Simulation summary

Calculations on CoNi<sub>4</sub>Th (space group R-3m) (double counting: fixed, kelvin: 600) with PBEsol+DMFT at 600 K with a fixed double counting yield a magnetic ions' share of the states at the poorer edge of the gap by DMFT, taken as 0 if there is no gap or a wide band sets it of 0.0 %.

With r2SCAN, we obtain for Lu<sub>2</sub>N<sub>2</sub>Pd (space group P4/nmm) a net magnetic moment of 0.00 μB per atom.

With r2SCAN, we obtain for GdWNiB₆ (space group Imm2) a net magnetic moment of 0.00 μB per atom.

Calculations on LaMgCu (space group P-62m) with r2SCAN yield a formation energy of -0.16 eV per atom.

Calculations on BCrNTi (space group Cmcm) with r2SCAN yield a density of 5.85 g/cm³, an energy above competing phases of -36 meV/atom, a cohesive energy of 6.01 eV/atom and a states at Fermi level of 0.28 per eV per atom.

Calculations on B<sub>6</sub>MgNi<sub>2</sub>Sm<sub>4</sub> (space group R-3m) with r2SCAN yield a shear modulus of 65.5 GPa and a Young's modulus of 159 GPa.

With PBE, we obtain for CeIr<sub>5</sub> (space group F-43m) a net magnetic moment of 0.00 μB per atom.

With r2SCAN, we obtain for Br<sub>3</sub>H<sub>2</sub>NP (space group P1) a net magnetic moment of 0.00 μB per atom.

With r2SCAN+U, we obtain for FeO<sub>3</sub>Tc (space group P-1) a formation energy of -1.63 eV per atom.

Calculations on La<sub>2</sub>Ni<sub>12</sub>Si<sub>5</sub> (space group R-3m) (no spin) with r2SCAN yield a formation energy of -0.41 eV per atom.

In experiments on BFe2O4 (P21/c), the volume is 9.83 Å³/atom (diffraction). Calculations on BFe<sub>2</sub>O<sub>4</sub> (space group Fd-3m) with r2SCAN+U yield a volume of 8.6 Å³ per atom.

Calculations on H<sub>6</sub>Li<sub>2</sub>MnO<sub>6</sub> (space group P-3) with r2SCAN+rVV10 yield a calculated least direct gap of 3.31 eV.